First-principles data

| compound | symmetry | system | functional | computed band gap Eg [eV] | experiment |
|---|---|---|---|---|---|
| SrV0.5Nb0.5O3 | Pm-3m | random alloy | HSE06 | 1.29 | - |
| Sr0.108Ca0.892O | Fm-3m, No. 225 | random solid solution | HSE06 | 5.23 | - |
| Y2O2.812Se0.188 | Ia-3, No. 206 | random solid solution | HSE06 | 4.20 | - |
| Zr3Te2 | I4/mmm, No. 139 | - | r2SCAN+rVV10 | 0.00 | - |
| Zr8Co2N | C2/m, No. 12 | - | r²SCAN | 0.00 | - |
| CaNiO3 | P6_3mc, No. 186 | - | r²SCAN | 1.68 | - |
| Cu2SiTe3 | Cc | - | r2SCAN+rVV10 | 0.40 | - |
| Ba3V0.5P1.5O8 | R-3m, No. 166 | random solid solution | HSE06 | 5.41 | - |
| Cu0.25Zn0.75WO4 | P2/c, No. 13 | random solid solution | HSE06 | 3.44 | - |
| Fe2As | P4/nmm, No. 129 | - | r²SCAN | 0.00 | band gap 0 eV (metallic, no gap) |
| NbNiP2 | Pnma, No. 62 | - | r²SCAN | 0.00 | - |
| NiSb1.5Ta0.5O6 | P4_2/mnm, No. 136 | random solid solution | HSE06 | 3.60 | - |